[MACE-MPA-0 (machine-learned potential)] RhPt (space group P4/mmm, No. 123), (110) facet, 5.8 Å thick: surface energy = 2.05 J m-2
[PET-OMAD-S (machine-learned potential)] Ga₂NAs (space group P3m1, No. 156), (11-20) facet, 5.4 Å thick: surface energy = 0.39 J m-2
[DFT-LDA] ordered HgS₀.₅Se₀.₅ (space group P3m1, No. 156), (11-20) facet, 4.3 Å thick: ionisation energy = 5.75 eV
[DFT (PBEsol)] Pb4SnSe4Te (space group R3m), (11-20) surface, 4.3 Å film: surface energy = 0.27 J m-2
[DFT (PBEsol)] RuAl, (110) film, about 8 Å thick: vacuum work function = 4.78 eV
[DFT (PBEsol)] InGaZnO₄ (space group R3m, No. 160), silicon on the gallium site, 1/4 substitution: calculated largest energy gap near the Fermi level = 1.238 eV, calculated energy separation between the highest filled and lowest empty states = 0.000 eV; vs experimental value: undoped InGaZnO4 (R-3m): band gap 3.27 eV (powder, optical gap)
[SevenNet-0 (machine-learned potential)] WAlN2 (space group P3m1), (11-20) surface, 8.9 Å film: surface energy = 0.97 J m-2
[DFT (PBEsol)] Ti₄NbRu₅ (space group P4/m, No. 83): lowest optical-branch frequency at the BZ center (negative for an imaginary mode) = 136.2 cm-1
[PBE0@PBE] ordered CdSe₀.₅Te₀.₅ (space group P3m1, No. 156), (11-20) facet, 6.8 Å thick: ionisation energy = 6.49 eV
[hybrid DFT (HSE06)] BiSbSeTe₂ (space group R3m, No. 160), two-dimensional (2D) nanosheet, 1 layer thick (remark: doubtful): ionisation energy = 5.47 eV
[DFT (PBEsol)] Sn₂PtS₄Se₂, antimony on the selenium site in a sheet, 1/6 substitution: largest on-site spin moment = 0.130 μB
[DFT (PBE)] TaNb₂C₃ (space group Immm, No. 71), (010) facet, 4.5 Å thick: vacuum work function = 3.32 eV
[LAK] zinc blende GaN, (110) facet, 4.8 Å thick: E_vac − E_CBM = 4.28 eV; vs experimental value: GaN (P63mc): electron affinity 4.1 eV (n-type)
[DFT (PBE)] HfZrTiN₃ (space group P3m1, No. 156), neutral nitrogen vacancy (next to 3 Ti and 3 Zr), 24-atom supercell, elemental reference states (remark: doubtful: it includes the strain energy of another functional's geometry): E_form = 2.98 eV
[DFT (PBEsol)] LiOsO₃ (space group R-3c, No. 167), (11-20) facet, 5.1 Å thick: electronic DOS in a window of about ±0.2 eV centered on the Fermi energy = 0.640 states/eV per atom
[DFT (PBE)] Mg₂SnSiN₄ (space group I-4, No. 82), (100) facet, 4.7 Å thick: mean distance to the closest neighbouring atom = 1.904 Å, slab thickness between the outermost nuclei = 2.543 Å, minimum interatomic distance = 1.751 Å
[DFT-LDA] K₂CaC₂O₆ (space group R-3m, No. 166), strontium on the potassium site, 1/8 substitution: substitution energy = 0.54 eV
[DFT (PBE)] SrAu₅ (space group P6/mmm, No. 191), neutral gold vacancy (8-fold site), supercell of 54 atoms: electronic DOS in a window of about ±0.4 eV centered on the Fermi energy = 0.347 states/eV per atom
[DFT (PBEsol)] sphalerite-type CdTe, (110) facet, 11.4 Å thick: ionisation energy = 5.23 eV; vs experimental value: ionisation energy 5.78 eV ((110) face, photothreshold)
[PBE+D3] CuAl4 (space group C2/m), (001) surface, 11.9 Å film: vacuum work function = 4.48 eV
[DFT (PBEsol)] PtPdSe₂S₂ (space group P-1, No. 2), neutral platinum antisite on the selenium site (next to 2 Pd and 1 Se), 24-atom supercell, elemental reference states (remark: doubtful: it includes the strain energy of another functional's geometry): E_form = 1.66 eV
[DFT (PBEsol)] wurtzite AlSb, (10-10) facet, 3.8 Å thick: E_vac − E_CBM = 3.42 eV; vs experimental value: AlSb (cubic, F-43m): electron affinity 3.6 eV
[DFT (PBEsol)] BaSr₃Zr₂Sn₂O₁₂ (space group I4mm, No. 107) (remark: doubtful): orientationally averaged effective hole mass (harmonic average) = 1.375 mₑ
[DFT (PBE)] zinc blende AlN: volume = 10.6 A^3/atom; vs experimental value: AlN (P63mc): volume 10.43 Å³/atom (diffraction)
[HSE06@PBE] Ga2AlP2As (space group P3m1): calculated direct band gap = 2.181 eV
[DFT (PBE)] A-type La₂O₃, (0001) facet, 12.1 Å thick: calculated bandgap energy = 4.07 eV; vs experimental value: bulk La2O3 (P-3m1): band gap 5.7 eV
[DFT-LDA] SiC₄ (space group R3m, No. 160), neutral carbon vacancy (site 1 of 8), Si-rich limit, 40-atom supercell (remark: doubtful: it includes the strain energy of another functional's geometry): E_form = 4.45 eV
[hybrid DFT (HSE06)] Hf₂TiSnS₈ (space group P2/m, No. 10), two-dimensional (2D) nanosheet, thickness of 2 layers: calculated bandgap energy = 1.21 eV
[HSE06@PBE] ordered GaSe₀.₅S₀.₅ (space group P3m1, No. 156), neutral sulfur antisite on the selenium site (site 1 of 2), supercell of 32 atoms: calculated largest energy gap near the Fermi level = 1.890 eV, calculated energy separation between the highest filled and lowest empty states = 1.890 eV
[DFT (PBEsol)] beta-Co: electronic DOS in a window of about ±0.4 eV centered on the Fermi energy = 1.137 states/eV per atom, spin polarization near E_F = -61.10 %, largest on-site spin moment = 1.685 μB, intraband plasma frequency ω_p (isotropic average) = 7.509 eV, mean ρ_0 × λ over crystal directions = 4.466 10⁻¹⁶ Ω m²; vs experimental value: Co (P63/mmc): plasma energy 3.97 eV (Drude fit by eye to infrared optical constants), product of resistivity and mean free path 12.2 10⁻¹⁶ Ω m² (film, by Fuchs' model, Fuchs-Sondheimer fit of resistivity against thickness); Co (cubic close-packed (fcc), nanocrystalline, Fm-3m): ordered moment 1.8 μB (film, 21.6 nm, for Co, 300 K, SQUID magnetometry)
[r2SCAN+SOC] NbP (space group I4₁md, No. 109), neutral niobium interstitial, P-rich limit, 36-atom supercell (remark: doubtful: it includes the strain energy of another functional's geometry): E_form = 8.38 eV
[DFT (r2SCAN)] ordered Zn₀.₂₅Cd₀.₇₅O (space group P-43m, No. 215), copper on the zinc site, 1/4 substitution: net magnetic moment of the simulation cell (spin only) = 1.074 μB, largest on-site spin moment = 0.643 μB